DFT results

- CeCoIn5 [P4/mmm]: vdW-DF3-opt2 Ce spin moment 0.74 μ_B, Co spin moment 0.01 μ_B
- Pb₃(B₃O₇)(NO₃) [Pnma, No. 62]: MS2 enthalpy of formation -1.59 eV per atom
- ilmenite MgTiO₃: PBE+D3 (remark: of the electrons alone, at long wavelengths) refractive index 2.17, double refraction 0.297 [experimental value: refractive index = 2.19 (geikielite (hexagonal), mean index)]
- C49 ZrSi₂: DFT-LDA elastic stiffness coefficient c33 306 GPa, elastic stiffness coefficient c44 119 GPa, elastic stiffness coefficient c66 121 GPa
- chalcopyrite CuAlSe₂, with r2SCAN cell and atomic positions: B3LYP theoretical bandgap 2.60 eV [experimental value: band gap = 2.65 eV (chalcopyrite, 110 K)]
- AsSeI [P21/c]: BLYP (remark: it relaxed far from the starting structure) cell length a 13.424 Å, cell parameter along the b axis 5.060 Å, lattice constant c 21.332 Å, beta 145.84 °
- Gd2CuO4 [I4/mmm]: B3LYP average volume per atom 13.2 Å³/atom [experimental value: volume = 12.85 Å³/atom (diffraction)]
- WCl₄ [C2/m, No. 12]: r²SCAN+D3 W spin moment 0.00 μ_B
- weissbergite (TlSbS₂): vdW-DF3-opt2 cell length a 6.115 Å, cell parameter along the b axis 6.418 Å, lattice constant c 11.808 Å, angle between the b and c axes 103.01 °, beta 97.18 °, interaxial angle gamma 105.39 ° [experimental value: a = 6.123, b = 6.293, c = 11.838 Å (on the paper's own axes)]
- KY(TeO₃)₂ [Pnma, No. 62]: HSEsol cell length a 13.435 Å, cell parameter along the b axis 5.970 Å, lattice constant c 8.517 Å [experimental value: a = 13.563, b = 5.991, c = 8.56 Å (298 K, diffraction, on the paper's own axes)]
- cubic CoSe2 [Pa-3]: r²SCAN+D4 enthalpy of formation -0.36 eV per atom [experimental value: formation enthalpy = -92.5 kJ/mol (298.15 K, from cell measurements at 343 to 431 K, electrochemical cell)]
- half-Heusler HoNiSb, with r2SCAN cell and atomic positions: TASK (remark: 4f levels left out) theoretical bandgap 0.50 eV [experimental value: band gap = 0.15 eV (thermal activation gap)]
- iridarsenite (IrAs₂): B3LYP enthalpy of formation -0.54 eV per atom
- YB₆ [Pm3̄m, No. 221]: vdW-DF-cx modulus of elasticity in shear (isotropic) 74.1 GPa, Young's modulus (isotropic average) 195 GPa, Poisson's ratio (polycrystalline average) 0.313, elastic stiffness coefficient c11 459 GPa, elastic stiffness coefficient c12 30.7 GPa, elastic stiffness coefficient c13 30.7 GPa [experimental value: Young's modulus = 383 GPa]
- corundum-type Mg₄Nb₂O₉, structure from r2SCAN with the rVV10 vdW correction: r²SCAN electronic contribution to the dielectric constant 3.80
- CsYZnSe3 [Cmcm]: r²SCAN+rVV10 average volume per atom 29.6 Å³/atom [experimental value: volume = 29.82 Å³/atom (153 K, diffraction)]
- CaZnOS [P63mc]: optB88-vdW enthalpy of formation -2.08 eV per atom
- Rb₂CuCl₄ [Cmce, No. 64]: HSE06+D3 cell length a 15.424 Å, cell parameter along the b axis 7.063 Å, lattice constant c 7.063 Å [experimental value: a = 15.54 Å (295 K, neutron powder diffraction, on the paper's own axes)]
- CaTiSiO₅ [C2/c, No. 15]: GGA-PBEsol theoretical minimum direct band gap 3.19 eV
- Cs₂ZnSn₃Se₈ [P2₁2₁2₁, No. 19]: r²SCAN+D3 enthalpy of formation -0.80 eV per atom
- LaIr₃ [R3̄m, No. 166]: HSEsol total magnetic moment per atom 0.00 μB per atom
- n = 2 Ruddlesden–Popper Sr₃Ti₂O₇: B3LYP theoretical bandgap 3.71 eV [experimental value: band gap = 3.22 eV (powder, photoelectrochemical photocurrent spectrum)]
- Hg3Se2Br2 [C2/m], on the r2SCAN+rVV10 structure: G0W0@PBE theoretical bandgap 2.41 eV [experimental value: band gap = 2.22 eV (direct)]
- AgPd(IO₃)₃ [P1̄, No. 2]: revTPSS (remark: it relaxed far from the starting structure) average volume per atom 16.5 Å³/atom [experimental value: volume = 15.61 Å³/atom (173 K, diffraction)]